MoSn2Se6 (space group C2/m) | DFT-LDA (remark: not the ground state; doubtful: it includes the strain energy of another functional's geometry) | ΔHf -0.31 eV per atom
Zr3Mn2Si3 (space group Amm2) | GGA-PBE | ΔHf -0.40 eV per atom
tetragonal silicon(IV) oxide (space group I-4) | RPBE (remark: doubtful: it includes the strain energy of another functional's geometry) | ΔHf -2.66 eV per atom; vs experiment: SiO2 (alpha, P3121): formation enthalpy = -910.94 kJ/mol (298 K)
ScLuAl2O6 (space group I-42m) | GGA-PBE | ΔHf -3.18 eV per atom
cubic Sc4C3N (space group Pm-3m) | DFT-LDA | ΔHf -0.71 eV per atom
orthorhombic RuNbO4 (space group Cmmm) | DFT-LDA | ΔHf -2.23 eV per atom
hexagonal Pd6AlBBi (space group P-6) | r2SCAN meta-GGA | ΔHf -0.39 eV per atom
In2AlAs3 (space group P3m1) | GGA-PBEsol | ΔHf -0.26 eV per atom
orthorhombic In2Ga2AlP5 (space group C222) | r2SCAN meta-GGA | ΔHf -0.48 eV per atom
InScO3 (space group R3c) | GGA-PBEsol | ΔHf -2.60 eV per atom
rhombohedral NaSbSeTe (space group R3m) | PET-MAD-S 1.6 (machine-learned potential) | ΔHf -0.63 eV per atom
orthorhombic ordered Ge0.5Si0.5O2 (space group C222_1) | r2SCAN meta-GGA | ΔHf -2.37 eV per atom
orthorhombic ordered Ti0.5Zr0.5Si2 (space group Amm2) | PET-OMat-S (machine-learned potential) | ΔHf -0.59 eV per atom
MnFe5Se6 (space group P-3m1) | DFT-LDA | ΔHf -0.19 eV per atom
GaSn2 (space group P2) | r2SCAN meta-GGA (remark: doubtful: it includes the strain energy of another functional's geometry) | ΔHf 0.15 eV per atom
Sc5N3P2 (space group R-3m) | GGA-PBE (remark: doubtful: it includes the strain energy of another functional's geometry) | ΔHf -1.57 eV per atom
Zr3Al (space group P63/mmc) | GGA-PBEsol | ΔHf -0.30 eV per atom
rhombohedral TiMoC (space group R3m) | WC | ΔHf -0.47 eV per atom
monoclinic Ba2Sc4ZrNbO12 (space group Pm) | GGA-PBEsol | ΔHf -3.21 eV per atom
IrCoGe2 (space group P21) | r2SCAN meta-GGA | ΔHf -0.08 eV per atom
hexagonal cobalt monophosphide (space group P-6m2) | r2SCAN meta-GGA | ΔHf -0.26 eV per atom; vs experiment: CoP (orthorhombic, Pnma): formation enthalpy = -30 kcal/mol (298 K)
aluminium nitride | GGA-PBE | ΔHf -1.39 eV per atom; vs experiment: formation enthalpy = -318 kJ/mol (298 K, Kubaschewski thermochemical tables)
triclinic ScNb2VB4 (space group P1), P1 ordered phase, 59% dissimilar pairs | vdW-DF-cx (remark: doubtful: it includes the strain energy of another functional's geometry) | ΔHf -0.72 eV per atom
tetragonal MnFeCo6 (space group P4/mmm) | MS2 (remark: doubtful: it includes the strain energy of another functional's geometry) | ΔHf -0.05 eV per atom